compound; space group; expt.; theory; formation energy per atom [eV/atom]
Ni5LaB2; Immm, #71; -; DFT-r2SCAN; -0.34
InPtSr2; Amm2, #38; -; DFT-r2SCAN; -0.68
VTiSe3; R-3, #148; -; DFT-r2SCAN; -1.17
CuSm2As3O; Pnma, #62; -; DFT-r2SCAN; -1.63
Al4Zn; R-3m, #166; -; DFT-r2SCAN; 0.02
Al8Fe4Sc; I4/mmm, #139; -; DFT-r2SCAN; -0.37
Sn2PbCl6; P2_1/c, #14; -; r²SCAN+rVV10; -1.27
Ga5Ag3Ba2; P-4m2, #115; -; DFT-r2SCAN; -0.36
RbNa2PtF8; P2/m; -; DFT-r2SCAN; -2.22
TiMnCa2O6; I4/m, #87; -; r²SCAN+U; -3.00
yttrium tantalate; Cmc2_1, #36; YTaO4 (M' monoclinic, P2/c): formation enthalpy = -2067 kJ/mol (powder, 298 K, oxide melt solution calorimetry with literature oxide enthalpies); DFT-r2SCAN; -3.47
YPS4; P-1; -; r²SCAN+rVV10; -1.22
TbCu4Al8; I4/mmm; -; DFT-r2SCAN; -0.35
ZrSi2-type LuGe2; -; -; DFT-r2SCAN; -0.59
potassium neodymium tetraphosphate; C2/c, #15; -; DFT-r2SCAN; -2.65
Tl2RbBr3; Immm, #71; -; r²SCAN+rVV10; -1.27
GaPdCoHf; F-43m, #216; -; DFT-r2SCAN; -0.56
AlHgKBr4; Imma, #74; -; r²SCAN+rVV10; -1.24
PtNi9Ge2; P4/mmm, #123; -; DFT-r2SCAN; -0.15
PdCs2ICl6; I4/mmm, #139; -; r²SCAN+rVV10; -1.30
GaRh6Ni; C2/m, #12; -; DFT-r2SCAN; -0.16
TmHo2Rb3O6; C2/m, #12; -; DFT-r2SCAN; -3.01
LiFeSeO4Cl; P2_1/m, #11; -; r²SCAN+U; -1.36
K2C3O5N4; P2_1/c, #14; -; DFT-r2SCAN; -0.53
C24H24CuN6O8S2; P-1, #2; -; r²SCAN+rVV10; -0.24
Cu4AgF8; C2/m, #12; -; r²SCAN+U; -1.59
Pt2ZrScSr; I-4m2, #119; -; DFT-r2SCAN; -0.97
IrNi12Co3; P4/mmm, #123; -; DFT-r2SCAN; 0.02
Pr5Si3N9; Cmce; -; DFT-r2SCAN; -1.50
PrAu2In; Fm-3m; -; DFT-r2SCAN; -0.75
NaMnPO4; Cmcm; -; r²SCAN+U; -2.47
Pt2PdCa6; Immm, #71; -; DFT-r2SCAN; -0.70